Calculated properties

1. La10OSe14 in I41/acd, on the r2SCAN+rVV10 structure: G0W0 and the Wannier-Mott model, for the lowest exciton, which may be dark or indirect (remark: with the binding by the Wannier–Mott model) calculated E<sub>g</sub>,opt 2.67 eV
2. BaGd2CuO5 in Pnma: r2SCAN+D4 calculated lowest direct bandgap 1.65 eV
3. B1 rubidium chloride: PET-MAD, harmonic, on a structure that the potential relaxed and DFT didn't (remark: without LO-TO splitting) top zone-centre optical mode 119 cm-1 [experiment: RbCl (Fm-3m): highest zone-centre phonon = 118 cm⁻¹ (film, far-infrared transmission)]
4. O'3-sodium nickel oxide: r2SCAN0 calculated E<sub>gap</sub> 3.36 eV
5. β-lead(II) fluoride: revPBE unit-cell parameter a 6.074 Å [experiment: a = 5.951 Å (cubic, single crystal)]
6. CaF2-type cobalt disilicide: r2SCAN meta-GGA longitudinal sound velocity 7.73 km/s, speed of sound (shear) 3.95 km/s, Debye temp. 564 K [experiment: Debye temperature = 510 K]
7. K2NiF4-type Ba<sub>2</sub>ZrS<sub>4</sub>: HSE06 hybrid DFT calculated lowest direct bandgap 1.55 eV
8. Heusler Mn2VGa in Fm-3m: GGA-PBEsol unit-cell parameter a 5.734 Å [experiment: a = 6.095 Å (diffraction)]
9. potassium magnesium carbonate in R-3m: B3LYP atomic volume 12.5 A^3/atom
10. Os in P63/mmc: B3LYP G<sub>iso</sub> 260 GPa, orientation-averaged Young's modulus 642 GPa, aggregate Poisson's ratio 0.233, elastic modulus C<sub>11</sub> 722 GPa, elastic modulus C<sub>12</sub> 219 GPa, elastic modulus C<sub>13</sub> 228 GPa [experiment: shear modulus = 275.2 GPa (single crystal, Hill average of measured single-crystal constants), Young's modulus = 620 GPa (hexagonal, 298 K), Poisson's ratio = 0.25 (hcp), C11 = 749.5 GPa (single crystal, 300 K), C12 = 229.9 GPa (single crystal, 300 K), C13 = 217.8 GPa (single crystal, 300 K)]
11. perovskite praseodymium scandate: r2SCAN meta-GGA (remark: of the electrons alone, at long wavelengths) refractive index (RI) 2.13, birefringence magnitude 0.0521 [experiment: PrScO3 (Pnma): refractive index = 2.2 (film, ellipsometry at 400 nm)]
12. chalcopyrite copper indium sulfide, at the r2SCAN geometry: DD-RSH-CAM with spin-orbit coupling calculated lowest direct bandgap 1.63 eV [experiment: band gap = 1.5 eV (chalcopyrite)]